Simulation summary

[DFT-HSE06] CsRbKTe3 (Amm2): calculated band gap = 1.18 eV
[a learned potential, on a structure that the potential relaxed and DFT didn't] orthorhombic Ga₂Mo (Cmcm): volume of the MLFF-optimized structure without DFT optimization = 15.03 Å^3/atom, formation energy from a machine-learning potential on its own relaxed structure without DFT relaxation = -0.212 eV atom⁻¹, ΔE_MLIP vs. competing phases (MLIP-relaxed, not DFT-relaxed) = -16 meV atom⁻¹
[optB86b-vdW] trigonal Pt₄SbTe₇ (P3m1): density = 9.97 g/cm^3, ΔE vs. competing phases = 5 meV atom⁻¹, N(EF) = 0.27 per eV per atom
[r2SCAN+rVV10] orthorhombic CaMnSb₂ (Pnma): largest local moment = 4.08 μ_B, μ0M = 0.00 T, magnitude of the spin polarisation of the Fermi-level density of states = 0.0 %, energy change from FM to the most stable non-FM ordering = -332 meV per magnetic atom
[DFT-r2SCAN] tetragonal Ca₂H₅Ir (I4mm): V/N = 11.8 Å^3/atom
[r2SCAN+rVV10] monoclinic CoNaNi₂O₆ (C2/m): bulk modulus B = 98 GPa
[DFT-HSE06] monoclinic manganese(II) metasilicate (Cc): calculated min. direct gap = 3.98 eV
[r2SCAN+rVV10] orthorhombic I₄SnTh₄ (Ibam): density = 7.99 g/cm^3, ΔE vs. competing phases = 181 meV atom⁻¹, E_coh per atom = 4.67 eV atom⁻¹, N(EF) = 0.50 per eV per atom
[r2SCAN+D4] monoclinic Cl₇NP₂ (C2/m): calculated min. direct gap = 2.22 eV
[DFT-PBE] monoclinic HfNiO₈Ta₂ (P2): formation energy from the elements = -2.60 eV atom⁻¹
[DFT-r2SCAN] tetragonal calcium tetrafluoroberyllate (I4₁/amd): calculated band gap = 8.95 eV
[DFT-r2SCAN] rhombohedral Br₆LaRb₃ (R3̄c): formation energy from the elements = -2.13 eV atom⁻¹
[r2SCAN+rVV10] Mn4Rh3Te4 (P-43m): largest local moment = 4.13 μ_B, μ0M = 0.90 T, magnitude of the spin polarisation of the Fermi-level density of states = 81 %, energy change from FM to the most stable non-FM ordering = 35 meV per magnetic atom
[DFT-PBE] Sc2Pt (I4/mcm): magnetic moment = 0.00 μB/atom
[DFT-r2SCAN] tetragonal CaH₂Pd (P4/mmm): density = 5.14 g/cm^3, ΔE vs. competing phases = 13 meV atom⁻¹, E_coh per atom = 3.32 eV atom⁻¹, N(EF) = 0.25 per eV per atom
[DFT-r2SCAN] orthorhombic NNa₃O₃ (Amm2): V/N = 13.2 Å^3/atom
[DFT-r2SCAN] monoclinic AlCoO₆Pr₂ (C2/m): formation energy from the elements = -3.03 eV atom⁻¹
[DFT-r2SCAN] monoclinic AuLi₃Na₂S₃ (C2/m): V/N = 18.9 Å^3/atom
[DFT-r2SCAN] tetragonal Ge₂Os₂Sr (I4/mmm): V/N = 19.1 Å^3/atom
[r2SCAN+rVV10] tetragonal AgLuS₂ (I4₁md): density = 6.97 g/cm^3, ΔE vs. competing phases = 17 meV atom⁻¹, E_coh per atom = 4.98 eV atom⁻¹
[crystal optics for second-harmonic generation (r2SCAN's bands, shifted to HSE06's gap)] hexagonal lithium aluminium oxide (P6₃mc), wavelength: 1064: spatial walk-off in the optimum phase-matching direction for SHG of 1064 nm light = 1.4 deg, Δn at 1064 nm = 0.041, minimum phase-matchable second-harmonic wavelength λSH = 278 nm
[r2SCAN+rVV10] orthorhombic CdO₃RbY (Cmcm): V/N = 18.8 Å^3/atom
[DFT-PBE] rhombohedral Cr₃N₈P₃ (R3̄m): bulk modulus B = 269 GPa
[DFT-HSE06] cubic Na₃O₃Y (Pm3̄m): calculated min. direct gap = 3.19 eV
[DFT-r2SCAN] orthorhombic BaMnO₂ (Cmcm): largest local moment = 2.52 μ_B, μ0M = 0.00 T, magnitude of the spin polarisation of the Fermi-level density of states = 0.0 %, energy change from FM to the most stable non-FM ordering = -66 meV per magnetic atom
[r2SCAN with spin-orbit coupling] orthorhombic CsS₃Ta (P2₁2₁2₁): VBM spin splitting (r2SCAN) = 0.000 meV, Rashba parameter at the VBM (r2SCAN) = 0.01 eV Å, CB-edge spin splitting Δc from r2SCAN = 8 meV, Rashba coupling strength αR at the bottom of the conduction band in r2SCAN = 0.15 eV Å, fraction of the CBM spin texture along a single axis (r2SCAN) = 91 %
[DFT-r2SCAN] Ir3Si (Pnma): magnetic moment = 0.00 μB/atom
[r2SCAN+rVV10] orthorhombic Bi₄MgNi₂ (Cmcm): V/N = 23.9 Å^3/atom
[r2SCAN with spin-orbit coupling] tetragonal Bi₂CsMg₂Rb (P4mm): VBM spin splitting (r2SCAN) = 0.000 meV, Rashba parameter at the VBM (r2SCAN) = 0.01 eV Å, CB-edge spin splitting Δc from r2SCAN = 0.000 meV, Rashba coupling strength αR at the bottom of the conduction band in r2SCAN = 0.02 eV Å, valley splitting energy at the top of the valence band with the r2SCAN meta-GGA = 0.000 meV
[r2SCAN+rVV10] orthorhombic CsMo₂NbS₆ (Amm2): shear elastic modulus = 19 GPa, elastic modulus = 48 GPa
[DFT-PBE] Sr2Sn (Pnma): V/N = 38.6 Å^3/atom; vs observed: volume = 37.94 Å³/atom (diffraction)
[HSEsol] Cs2ZnBrCl3 (Pnma): density = 3.62 g/cm^3, ΔE vs. competing phases = 7 meV atom⁻¹